r2SCAN run on Cu2Cd2MgO5 in Cm, #8 (remark: not the ground state) finished: ΔHf = -1.25 eV per atom
PBEsol run on ScCsS2 in R-3m, #166 (remark: without LO-TO splitting) finished: top zone-centre optical mode = 318 1/cm
HSE06 run on Ti2ZnFeO6 in R3, #146 finished: net magnetic moment μ = 0.40 μB/atom
HSE06+D3 run on Lu2S3 in R-3m finished: calculated bandgap = 3.13 eV; vs experiment: Lu2S3 (corundum, R-3c): band gap 3.18 eV
r2SCAN run on Ti2WRu3Si3 in Amm2, on the lattice of Zr2WRu3Si3 finished: calculated bandgap = 0.00 eV
HSE06 run on Ti3HfSiC2 in Cmcm, #63 finished: calculated bandgap = 0.00 eV
optB86b-vdW run on C9H5F3MoO3 in P1, at 8 GPa finished: calculated bandgap = 3.08 eV
r2SCAN run on Nb5TaC6 in R32, #155, -1.5% biaxial strain in the (0001) plane, other dimensions held finished: density of states within about 0.4 eV of the Fermi energy = 0.393 states/eV per atom, strain-induced change in total energy = 11.57 meV atom⁻¹, average in-plane stress (tensile positive) = -9.639 GPa
r2SCAN run on NiLi2Br5 in Cm, #8, -0.8% biaxial strain in the (010) plane finished: largest on-site spin moment = 0.715 μB
TM run on barium magnesium tungstate (Ba2MgWO6) in I4/mmm, #139 finished: average volume per atom = 13.3 A^3/atom; vs experiment: Ba2MgWO6 (Fm-3m): volume 13.32 Å³/atom (diffraction)
r2SCAN run on Rb3K2AgSb2 in R-3m finished: ΔHf = -0.53 eV per atom
rVV10 run on C6H14O5 in C2, #5 (remark: doubtful) finished: mh* (harmonic average over directions) = 2.664 m_e
PET-MAD-S 1.6 (machine-learned potential) run on Sc4CdP4Se in R3m, #160 finished: GH = 13.01 GPa, Hill Young's modulus EH = 36.63 GPa, second-order elastic constant C11 = 85.71 GPa, second-order elastic constant C12 = 58.26 GPa, second-order elastic constant C13 = 52.93 GPa, second-order elastic constant C33 = 91.92 GPa
r2SCAN run on ordered MgSn0.5Si0.5N2 in I-4, #82, -4.5% biaxial strain in the (001) plane finished: low-frequency dielectric constant = 8.5
evGW@r2SCAN run on Zn2SrTl2S4 in C2/m, #12 finished: calculated Eg (direct) = 3.249 eV
PBEsol run on Mg3InN3 in P63/mmc finished: GH = 21.70 GPa, Hill Young's modulus EH = 60.42 GPa, second-order elastic constant C11 = 136.7 GPa, second-order elastic constant C12 = 77.40 GPa, second-order elastic constant C13 = 47.78 GPa